C2Te2F6 (P21/c): calculated and measured properties

Volume: calculated: r²SCAN+rVV10 17.97 Å³/atom; r²SCAN+D4 18.72 Å³/atom | experiment: 19.47 Å³/atom (diffraction)